Simulation summary

compound & symmetry & case & theory & remark & magnetization M [Bohr magnetons per atom] & measured \\
\hline
BiFeO₃ & R3c & - & WC & not the ground state & 0.63 & BiFeO3 (perovskite): saturation moment per atom 0.01 μB (in a saturating field, 5 K, weak ferromagnetism of canted antiferromagnet, epitaxial film, SQUID magnetometry) \\
TiMnGa₂ & Cmmm & - & DFT-r2SCAN & - & 0.67 & - \\
Ag₂Co₂Ge₂O₇ & Ama2 & - & PBE+U & - & 0.00 & - \\
Fe₇Pt & Cmmm & - & DFT-PBE & - & 2.17 & - \\
Cr₂Si & P3̄m1 & -2.4% (112̄0) biaxial strain & DFT-r2SCAN & doubtful & 0.66 & - \\
RuCo₃Si₄ & R3 & - & DFT-PBEsol & - & 0.10 & - \\
ScMoMnCo & P4mm & - & DFT-PBE & - & 0.28 & - \\
TiYAl2O6 & P-3m1 & +6.75% shear strain between [1-100] and [0001] & PW91 & - & 0.10 & - \\
Cr₂As₂O₇ & C2/m & - & PBE+U & - & 0.00 & - \\
MoReTe₄ & P6̄m2 & - & DFT-PBE & - & 0.11 & - \\
LaTiO₂Te & P4/mmm & - & DFT-r2SCAN & doubtful & 0.11 & - \\
Y₂RuMnO₆ & Fm3̄m & - & DFT (LDA) & - & 0.39 & - \\
B2 NiMn & Pm-3m & at 4 GPa & DFT-PBE & - & 2.16 & - \\
Pt₃Fe & P4/mmm & - & PW91 & - & 0.00 & Fe0.25Pt0.75 (alloy, Fm-3m): saturation moment per atom 0.94 μB (4.2 K, magnetization) \\
SrFePO₅ & C2 & - & PBE+U & - & 0.21 & - \\
RuNi₂Cu & Cmmm & with the lattice vectors of CoNi₂Cu & DFT-PBE & doubtful & 0.00 & - \\
SrBaRu₂O₆ & Fm3̄m & pressurized to 8 GPa & DFT-r2SCAN & - & 0.41 & - \\
MoMnPb₄ & P6₂22 & - & DFT-PBE & - & 0.18 & - \\
CrNbN₂ & R3̄m & - & DFT-PBEsol & - & 0.46 & - \\
IrCoAl2 & P4/mmm & +2% uniaxial strain along [110] & WC & - & 0.05 & - \\
rutile MoO₂ & P4₂/mnm & - & TPSS & - & 0.67 & - \\
K5VO4 & Pmmn & - & DFT-r2SCAN & - & 0.19 & - \\
Nd₂BiO₂ & I4/mmm & +2% (001) biaxial strain, out-of-plane dimension fixed & DFT-PBEsol & - & 1.23 & - \\
TiTaO4 & I-4m2 & -1% uniaxial strain along [100] & revPBE & - & 0.13 & - \\
Cu₂ZnSnO₄ & P3̄m1 & pressurized to 4 GPa & DFT-PBEsol & - & 0.00 & - \\
Ta₂Mo₂Co₁₁Ni & Amm2 & -0.75% (001) biaxial strain & DFT-PBE & - & 0.14 & - \\
VCd₂Ge & P4/mmm & - & DFT (LDA) & - & 0.35 & - \\
CoAg₂Al & P3m1 & uniaxially strained by +1.5% along [112̄0] & DFT-r2SCAN & - & 0.35 & - \\
Ca₂LaRuO₆ & R3̄ & with the lattice vectors of Sr₂LaRuO₆ & DFT-PBEsol & - & 0.30 & - \\
RuCo₂Cu & C2/m & - & DFT (LDA) & not the ground state & 0.37 & - \\
LiLaVO₄ & P4/nmm & ferromagnetic (100) sheets with alternating magnetization & r2SCAN+rVV10 & - & 0.00 & - \\
AgCuCr₂O₄ & C2/m & [100]–[010] shear strain: +6.75% & DFT-PBEsol & - & 0.75 & - \\